AM05 predicts that ZnMnS2 (Cm) has a formation energy per atom of -0.58 eV atom⁻¹.
PBE+D3(BJ) predicts that Ga4Se3Te3 (P2/m) has an average volume per atom of 23.4 Å^3/atom.
DFT (r2SCAN) predicts that tetragonal Zr2Fe (+0.5% uniaxial strain along [100]) (remark: without LO-TO splitting) has a highest phonon wavenumber at q = 0 (without LO–TO splitting) of 252 1/cm.
MACE-MPA-0 (machine-learned potential) gives Mo7CrN8 (Pmm2) a frequency of the lowest Γ-point optical mode (negative values denote imaginary frequencies) of 103.4 1/cm.
When ZrS2 (P-3m1) is measured, the formation enthalpy is -135.3 kcal/mol (298 K). DFT (PBEsol) predicts that ZrS2 (Fm-3m) has a formation energy per atom of -1.36 eV atom⁻¹.
DFT (r2SCAN) gives a sheet of ZrSnP2Cl2 a calculated min. direct gap of 0.943 eV.
Stillinger-Weber (force field) predicts that ordered HgS0.5Te0.5 (P3m1) (-1% biaxial strain in the (0001) plane) has a strain energy of 1.274 meV per atom and a direction-averaged in-plane stress σip (positive for tension) of -0.698 GPa.
As measured, RuAl (Pm-3m) has a volume of 13.39 Å³/atom (diffraction). BLYP predicts that B2 RuAl (Pm-3m) has an average volume per atom of 14.1 Å^3/atom.
DFT (PBE) gives ZrTiNbN3 (I4mm) (+1% biaxial strain in the (001) plane) a strain component in the direction normal to (001) of -0.475 %.
DFT (PBE) predicts that ordered In0.5Al0.5Sb (R3m) (at 4 GPa) has a lattice parameter a of 4.427 Å, a unit-cell parameter c of 21.71 Å, a density of 5.208 g/cm3, an avg. NN distance rNN of 2.671 Å, a minimum distance from Sb to its nearest neighbors of 2.627 Å and a first-shell Sb bond distance (max.) of 2.790 Å.
DFT (PBEsol) predicts that CdZnSSe (P3m1) has a frequency of the lowest Γ-point optical mode (negative values denote imaginary frequencies) of 44.00 1/cm.
PET-OMAD-S (machine-learned potential) gives ordered Sc0.8Ga0.2N (I4/mmm) a compression modulus of 194 GPa.